First-principles data

[vdW-DF3-opt1] GaFeGe (P4/nmm): density of states within about 0.4 eV of the Fermi level = 0.604 states/eV per atom
[PET-MAD-S 1.6 (machine-learned potential)] MoPAs (C2/m): shear modulus (Hill average) = 92.32 GPa, Young's modulus (Hill average) = 225.2 GPa, Poisson's ratio (Hill average) = 0.220, longitudinal speed of sound in a polycrystal = 6.065 km/s, transverse speed of sound in a polycrystal = 3.634 km/s, elastic Debye temperature = 475.2 K
[PET-OMAD-S (machine-learned potential)] AlCsSi (P-6m2) (remark: without LO-TO splitting): highest zone-center phonon = 417 cm⁻¹
[rev-vdW-DF2] Ti5WSb2 (P-4m2): volume = 17.4 Å³ per atom
[r2SCAN meta-GGA] CdNaP (F-43m): formation energy = -0.42 eV per atom
[Tersoff (force field)] BeO (I4/m): volume = 9.3 Å³ per atom; vs experiment: BeO (P63mc): volume 6.90 Å³/atom (diffraction)
[GGA-PBEsol] NbRuGe (P-6m2): lowest optical phonon at the zone centre (negative if imaginary) = 116.4 cm⁻¹, resistivity from phonons at 300 K (in the basal plane) = 30.39 μΩ cm, resistivity from phonons at 300 K (along c) = 18.18 μΩ cm, electron-phonon coupling constant λ = 0.597, electrons' mean free path at 300 K = 4.692 nm
[M06-2X] Al2AuCuS4 (I-4): theoretical smallest direct gap = 5.350 eV
[PET-MAD-S 1.6+D3(BJ) (machine-learned potential)] ordered In0.5Ga0.5S0.25Te0.75 (Pm): shear modulus (Hill average) = 15.02 GPa, Young's modulus (Hill average) = 37.34 GPa, highest zone-centre vibration of the computed cell = 271.7 cm⁻¹, Poisson's ratio (Hill average) = 0.243
[MACE-MPA-0 (machine-learned potential)] ordered Sn0.5Ge0.5S0.5Se0.5 (R3m): formation energy = -0.30 eV per atom
[PET-OMat-S (machine-learned potential)] Zr3As4 (I-43d): shear modulus (Hill average) = 46.92 GPa, Young's modulus (Hill average) = 123.4 GPa, elastic constant C11 = 179.0 GPa, elastic constant C12 = 77.51 GPa, elastic constant C44 = 44.53 GPa, Poisson's ratio (Hill average) = 0.315
[GGA-PBEsol] NiMg2O3 (Immm), -1.5% uniaxial strain along [100]: highest zone-centre vibration of the computed cell = 547.9 cm⁻¹, largest spin moment on one atom = 1.450 μB, energy relative to the unstrained cell = 1.900 meV/atom, uniaxial stress, positive in tension = -4.474 GPa
[HSE06 hybrid DFT] CaBa5 (P4/mmm): density of states within about 0.4 eV of the Fermi level = 1.219 states/eV per atom
[PET-OMAD-S (machine-learned potential)] VYS4 (I4_1/amd) (remark: without LO-TO splitting): highest zone-center phonon = 506 cm⁻¹
[r2SCAN meta-GGA] Y2Si2CN6 (Immm) (remark: doubtful: the cell and its end members may not have kept one structure): energy of mixing from Y2C3N6 and Y2Si3N6 in the C2/m structure = 237.9 meV/atom
[r2SCAN meta-GGA] MgH4O2I2 (C2/m): formation energy = -1.22 eV per atom
[PET-OMat-S (machine-learned potential)] SnCuAuMg (F-43m): lowest optical phonon at the zone centre (negative if imaginary) = 66.37 cm⁻¹
[HSE06 hybrid DFT] ordered Mg0.75Hg0.25Se (Cmmm): theoretical smallest direct gap = 0.411 eV
[r2SCAN+D3(BJ)-ATM+SOC] InAgP2Se5S (P1): volume = 24.6 Å³ per atom
[r2SCAN meta-GGA] ordered HgIn0.5Al0.5Br2 (P1), on the lattice of Hg2InAlCl4 (remark: without LO-TO splitting): highest zone-center phonon = 412 cm⁻¹
[GGA-PBEsol] BeHgMgS3 (Imm2): volume = 20.2 Å³ per atom
[vdW-DF3-opt1] NiCuP (P4/nmm): density of states within about 0.2 eV of the Fermi level = 0.634 states/eV per atom
[SevenNet-0 (machine-learned potential)] Tl6WO12 (R-3): volume = 14.3 Å³ per atom
[GGA-PBEsol] InAg2Au3 (P-6m2): lowest optical phonon at the zone centre (negative if imaginary) = 32.17 cm⁻¹